Zr2Ni (space group I4/mcm), +2.4% biaxial strain parallel to (001) by PET-OMat-S (machine-learned potential) => volume 18.9 Å³/atom [observed: unstrained Zr2Ni (I4/mcm): volume = 18.47 Å³/atom (diffraction)]
NbMoS3Se (space group P3m1) by GFN1-xTB (tight binding) => volume 17.3 Å³/atom
Pb3C5 (space group Cm) by rev-vdW-DF2 => formation energy 1.31 eV/atom
cotunnite (lead chloride) (space group Pnma), +3.6% biaxial strain parallel to (010) by DFT-PBE (remark: doubtful) => hole mass (harmonic mean over directions) 4.287 m_e
Hf2ZrO6 (space group Immm) by DFT-r2SCAN => longest distance from O to its first shell of neighbours 2.202 Å
ordered Sc0.5In0.5N (space group R-3m), -3% [0001] uniaxial strain by MACE-MPA-0 (machine-learned potential) => volume 11.9 Å³/atom
VCo6PO12 (space group P1) by PBE+U => largest spin moment on one atom 2.490 μB
Cs2LiInCl6 (space group P4/mmm), -1.6% biaxial strain parallel to (001) by DFT-PBEsol => volume 27.4 Å³/atom [observed: unstrained Cs2LiInCl6 (R-3m): volume = 28.02 Å³/atom (diffraction)]
zinc selenate (ZnSeO4) (space group Pnma) by HSE03 => calculated smallest direct gap 3.785 eV
Ag2CuSn (space group P-6m2), on the lattice of Pd2CuSn by RPBE (remark: doubtful) => mean Fermi velocity 9.434 10⁵ m/s
CuZn2As2O8 (space group P-1), +1.5% biaxial strain in the (010) plane by DFT-PBEsol => longest distance from Cu to its first shell of neighbours 1.988 Å, strain normal to the (010) plane -1.556 %
HgSiN2 (space group R3m) by PET-OMAD-S (machine-learned potential) => elastic constant C44 45.42 GPa, Poisson's ratio (Hill average) 0.339, longitudinal speed of sound in a polycrystal 5.195 km/s, transverse speed of sound in a polycrystal 2.566 km/s, elastic Debye temperature 372.2 K